Simulation summary

Calculations on zinc-blende aluminum arsenide with DFT (PBEsol) yield a volume of 22.8 Å³ per atom. When it is measured, the volume is 22.67 Å³/atom (diffraction).